Simulation summary

## Er3Al5O12 (erbium aluminum garnet) (Ia-3d, no. 230)
r²SCAN results
volume per atom: 10.6 Å³/atom
lab value: volume 10.75 Å³/atom (295 K, diffraction)

## Eu(OH)2Cl (P21/m)
r²SCAN results
volume per atom: 12.2 Å³/atom